Calculated properties

According to PBE, CdCrO2 in P21/m has a net moment of 0.9 μB/atom. According to HSE06, manganese metasilicate in #148 (keeping the MnGeO$_3$ lattice) has a net moment of 0.0 μB/atom. At the LDA level, Au$_3$Eu in #225 shows a net moment of 1.7 μB/atom. At the r²SCAN+rVV10 level, distrontium rhodate in #139 (P = 6 GPa) shows a net moment of 0.2 μB/atom. According to HSEsol, VMnNaF$_6$ in #102 (+1% equibiaxial strain in (001), other strain components zero) has a net moment of 0.8 μB/atom. According to PBE, NiCo$_2$Fe$_3$ in #123 (ε_[001] = +2%, uniaxial) has a net moment of 2.0 μB/atom. At the r²SCAN level, V$_2$MnSrO$_7$ in #4 shows a net moment of 0.5 μB/atom. According to PBE, Fe$_4$VSc in #164 has a net moment of 0.7 μB/atom. According to LDA, RuHfBa$_2$O$_6$ in #123 ((001) plane strained biaxially by +0.8%) (remark: not the ground state) has a net moment of 0.0 μB/atom. At the PBE+U level, Bi$_3$SnEu$_2$ in #194 shows a net moment of 2.4 μB/atom. At the r²SCAN level, CdNi$_3$Ge$_4$S$_8$ in #6 (remark: doubtful) shows a net moment of 0.1 μB/atom. According to rev-vdW-DF2, MnCoP in P-62m has a net moment of 1.0 μB/atom. Experimentally, MnCoP (Pnma) has a saturation moment per atom of 1 μB (approximate). At the r²SCAN level, tetragonal strontium nickel molybdate (ε_[100] = +3%, uniaxial) shows a net moment of 0.2 μB/atom. According to r²SCAN+D3(BJ), VWS4 in P-6m2 has a net moment of 0.2 μB/atom. According to revTPSS, rock-salt CrN in Fm-3m (remark: not the ground state) has a net moment of 1.3 μB/atom. At the PBE+U level, VCo$_3$AsO$_8$ in #12 shows a net moment of 0.0 μB/atom. According to PBE+U, Fe$_4$PtO$_5$ in #10 has a net moment of 0.4 μB/atom. At the PBE level, GaNi$_2$Co$_6$Lu$_3$ in #194 shows a net moment of 0.6 μB/atom. According to LDA, Cr$_2$SeTe in #31 (ε_[100] = +1.6%, uniaxial) has a net moment of 0.0 μB/atom. According to rev-vdW-DF2, In$_2$MoCsF$_6$ in #225 has a net moment of 0.3 μB/atom. At the PBE level, AlCoLa$_2$O$_6$ in #123 (remark: doubtful) shows a net moment of 0.1 μB/atom. According to PBE, Fe$_3$Co in #123 has a net moment of 2.3 μB/atom. Experiment gives Fe0.75Co0.25 (alloy, Im-3m) a saturation moment per atom of 2.45 μB (magnetization). At the LDA level, CuCrTiS4 in Imma (+1% biaxial strain in the (100) plane) shows a net moment of 0.4 μB/atom. According to PBEsol, Ni$_3$Sc in #221 (keeping the ScPd$_3$ lattice) has a net moment of 0.1 μB/atom.